Calculated properties

| compound | symmetry | system | functional | volume [Å³/atom] | expt. |
|---|---|---|---|---|---|
| Nb3HfO8 | C2/m, #12 | - | PET-OMat-S (machine-learned potential) | 12.5 | - |
| PbRu2ZrO6 | P4/mmm | - | DFT (PBEsol) | 11.6 | - |
| AlGa4InSb6 | Cm, #8 | - | PET-OMat-S (machine-learned potential) | 31.1 | - |
| CSi3 | P3m1, #156 | -1% biaxial strain in the (0001) plane | GFN1-xTB (tight binding) | 16.1 | - |
| PdPtFe2 | P4/mmm, #123 | spins alternating (001) planes | DFT (PBEsol) | 13.2 | - |
| TiTaGeSi3 | C2 | - | SevenNet-l3i5 (machine-learned potential) | 14.9 | - |
| Cu7Ir | P4/mmm, #123 | +1.5% uniaxial strain along [110] | SevenNet-l3i5 (machine-learned potential) | 12.4 | - |
| WCaBa2S6 | I4/m, #87 | -1% biaxial strain in the (001) plane | DFT (PBE) | 25.1 | - |
| rock-salt GeSe | Fm-3m | - | MACE-MPA-0 (machine-learned potential) | 22.7 | GeSe (Pnma): volume = 22.57 Å³/atom (diffraction) |
| GaB7N8 | Imm2, #44 | - | rev-vdW-DF2 | 9.8 | - |
| ordered HgS0.5Te0.5 | R3m, #160 | - | MACE-MPA-0 (machine-learned potential) | 32.2 | - |
| GaCu2Co | P4mm, #99 | - | DFT (PBEsol) | 11.6 | - |
| AlBSb2 | R3m, #160 | at 3 GPa | DFT (PBEsol) | 22.5 | - |
| fcc Ir | Fm-3m | - | DFT (PBEsol) | 14.0 | volume = 14.15 Å³/atom (diffraction) |
| ordered W0.5Mo0.5N | P6_3/mmc, #194 | -1.6% biaxial strain in the (0001) plane | PET-MAD-S 1.6 (machine-learned potential) | 9.8 | - |
| ordered Ga0.625Al0.375Se | P3m1, #156 | - | PBE+D3(BJ) | 24.5 | - |
| SnNiCuAg | R3m, #160 | at 5 GPa | r2SCAN meta-GGA | 14.6 | - |
| Zr2HfBa3O9 | Cmmm, #65 | -1% biaxial strain in the (001) plane | PET-OMAD-S (machine-learned potential) | 14.3 | - |
| GeSi3C3Sn | P3m1, #156 | at 3 GPa | DFT-LDA | 13.4 | - |
| GaAlNAs | P3m1 | - | DFT (PBE) | 16.7 | - |
| MoTaS4 | P-6m2, #187 | - | PBE+D3(BJ) | 18.0 | - |
| Ga11Ni6Gd5 | Cmmm, #65 | - | PBE+U | 17.4 | - |
| CaZnO2 | P-6m2 | - | r2SCAN meta-GGA | 14.0 | - |
| Al4SnO8 | C2/m | - | SevenNet-0 (machine-learned potential) | 10.9 | - |